Calculated properties

When cubic CO2 in Fd-3m is calculated with PBEsol, the lowest optical phonon at the zone centre (negative if imaginary) is -406.4 cm⁻¹ and the mean electronic relative permittivity is 2.925.
We ran BLYP on cubic ordered NaBr0.75Cl0.25 in Pm-3m (at 0.5 GPa) and found that its calculated band gap is 4.38 eV.
When WC-type NbN in P-6m2 is calculated with PBEsol, the formation energy is -1.59 eV per atom. In experiments on NbN (phase not stated), the formation enthalpy is -56.2 kcal/mol, or -1.22 eV/atom (298 K).
We ran PBE on hexagonal La3MnBi5 intermetallic in P6_3/mcm and found that its volume is 30.3 Å³ per atom. In the lab, it shows a volume of 29.46 Å³/atom (193 K, diffraction).
When MgCd2Hg3Se6 in P3m1 (+1% uniaxial strain along [1-100]) is calculated with PBEsol, the volume is 28.3 Å³ per atom.
We ran PBE on orthorhombic InF3 (indium fluoride) in Pnma (fixed BiF3 cell) (remark: doubtful) and found that its hole mass (harmonic mean over directions) is 3.096 m_e.
We ran r2SCAN on HfTaGeO6 in Imm2 (at 5 GPa) and found that its longest distance from O to its first shell of neighbours is 2.559 Å and its change in volume is -2.040 %.
When orthorhombic ZnB2CSi in Pmn2_1 ([100] axis strained uniaxially by +2.4%) is calculated with PBEsol, the longest distance from Si to its first shell of neighbours is 2.103 Å and the mean transverse strain is -0.244 %.
When tetragonal IrRhAl2 intermetallic in P4/mmm (ε_biax = -1% in the (001) plane) is calculated with revTPSS, the density of states within about 0.2 eV of the Fermi level is 0.317 states/eV per atom, the mean Fermi velocity is 4.170 10⁵ m/s, the energy relative to the unstrained cell is 3.011 meV/atom and the mean in-plane stress, positive in tension is -3.339 GPa.
We ran r²SCAN+D3(BJ) on Sr2CuO2Br2 in I4/mmm (+0.75% uniaxial strain along [001]) and found that its volume is 19.6 Å³ per atom. Experiment gives unstrained Sr2CuO2Br2 (I4/mmm) a volume of 19.50 Å³/atom (diffraction).
We ran PBE on CoMoSi4 in Cmme and found that its density of states within about 0.4 eV of the Fermi level is 0.473 states/eV per atom.
When orthorhombic HfZrTiN3 (hafnium zirconium titanium nitride) in Imm2 (ε_biax = +1.6% in the (001) plane) is calculated with PET-MAD-S 1.6 (machine-learned potential), the energy relative to the unstrained cell is 7.631 meV/atom and the mean in-plane stress, positive in tension is 6.710 GPa.